Simulation summary

GAM predicts that ordered Sn0.5Ge1.5C in P3m1, #156 has a calculated band gap of 0.0 eV. PET-MAD-S 1.6 (machine-learned potential) gives OsTa in C2/c, #15 a volume of 16 Å³ per atom. HSE06 gives a (10-10)-oriented GaCu2Y3Mg3 surface in P-62m, #189 (film thickness 6.4 Å) a density of states within about 0.2 eV of the Fermi level of 0.771 states/eV per atom. HSE06 predicts that a (100)-oriented BiY3Te2 surface in C2/m, #12 (film thickness 12.3 Å) has a density of states within about 0.2 eV of the Fermi level of 0.461 states/eV per atom. r²SCAN gives Pd2Pt5Mg in I4/mmm, #139 a formation energy of -0.4 eV per atom. r²SCAN+D3(BJ) predicts that the point defect Sb_S (site 1 of 2) in CuYS2 in P212121, #19 (1/16 substitution) has a calculated widest gap near the Fermi level of 0.668 eV and a calculated gap between filled and empty levels of 0.000 eV. PBEsol predicts that the point defect As_Te (site 6 of 6) in ZnCd2Te3 in P1, #1 (1/12 substitution) has a substitution energy of 1.3 eV. rVV10 gives the point defect Cu_Ir in AlCoIrTi in P4mm, #99 (1/8 substitution) (remark: doubtful: it includes the strain energy of another functional's geometry) a substitution energy of 1.2 eV. N12 gives the point defect V_Pd⁰ (next to 4 Au, 4 In and 6 Pd) in In4AuPd5 in P4/mmm, #123 (supercell size: 40 atoms, reference: pure elements) (remark: doubtful: it includes the strain energy of another functional's geometry) a formation energy of 1.3 eV. PET-OMat-S (machine-learned potential) gives V4Mn3Mo in Im-3m a formation energy of -0.2 eV per atom. HSE06 gives a (110)-oriented film of Ti3Te4 (~7 Å thick, outermost Te replaced by S) a net magnetic moment of 0.3 μB per atom. r²SCAN predicts that the point defect W_i⁰ in W4YO12 in I4/mmm, #139 (simulation box of 34 atoms) has a largest shift of a host atom of 0.580 Å. HSE06 predicts that Pt4Ta in I4/m, #87 has a calculated band gap of 0.0 eV. SCAN gives the point defect Ag_i⁰ in AgRuF6 in R-3, #148 (simulation box of 32 atoms) a net spin moment of the cell of 11 μB and a largest spin moment on one atom of 1.945 μB. PET-OMat-S (machine-learned potential) predicts that HfGe2 in Cmcm has a volume of 18 Å³ per atom. When it is measured, the volume is 18.03 Å³/atom (diffraction). BEEF-vdW gives a neutral La interstitial in LaAgCuGe2 in I-4m2 (25-atom cell) a density of states within about 0.4 eV of the Fermi level of 0.349 states/eV per atom.